DFT results

Within HSE06 hybrid DFT, Sr9Cu2Cd4O14 (C2/m) is found to have a calculated direct gap Eg^dir of 2.98 eV, a density of 5.35 g/cm^3 and an E_compound − E_competing phases of 41 meV atom⁻¹.
scheelite-type BaWO4 (I41/a) was studied in HSE06 hybrid DFT, where its calculated direct gap Eg^dir equals 6.39 eV and its calculated band gap with SOC equals 6.29 eV.
Within HSE06 hybrid DFT, In2TeSe (P-6m2) is found to have a calculated direct gap Eg^dir of 0.70 eV.
KTe3O6F (R-3) was studied in HSE06 hybrid DFT, where its calculated direct gap Eg^dir equals 4.47 eV.
clinoenstatite (magnesium metasilicate) was studied in HSE06 hybrid DFT, where its calculated direct gap Eg^dir equals 6.39 eV. In experiments on MgSiO3 (enstatite, Pbca), the band gap is 8.8 eV (300 K, normal-incidence specular reflectance).
Bi2O2(SO3) (P1) was studied in HSE06 hybrid DFT, where its calculated direct gap Eg^dir equals 3.92 eV.
Cu2TcI6 (R-3) was studied in HSE06 hybrid DFT, where its calculated direct gap Eg^dir equals 1.32 eV.
Within r2SCAN meta-GGA, copper diphosphide (P21/c) is found to have a calculated direct gap Eg^dir of 1.01 eV.
Na2SiP2 (Ibam) was studied in HSE06 hybrid DFT, where its calculated direct gap Eg^dir equals 2.02 eV.
SnGeO4 (I-4) was studied in HSE06 hybrid DFT, where its calculated direct gap Eg^dir equals 4.81 eV.
Within HSE06 hybrid DFT, lithium hexafluorophosphate (R-3) is found to have a calculated direct gap Eg^dir of 10.98 eV.
Within HSE06 hybrid DFT, Ga3AlO6 (R-3) is found to have a calculated direct gap Eg^dir of 5.42 eV. In the lab, Al0.5Ga1.5O3 (alloy, monoclinic beta, C2/m) shows a band gap of 5.15 eV (film, XPS energy loss onset).
Cs2SiO2(OH)2 (P-1) was studied in HSE06 hybrid DFT, where its calculated direct gap Eg^dir equals 5.64 eV.
CaGe(BO3)2 (R-3) was studied in HSE06 hybrid DFT, where its calculated direct gap Eg^dir equals 6.90 eV.
Bi2Mg4O9 (P-3c1) was studied in HSE06 hybrid DFT, where its calculated direct gap Eg^dir equals 2.85 eV.
Within HSE06 hybrid DFT, BaP3 (C2/m) is found to have a calculated direct gap Eg^dir of 0.56 eV.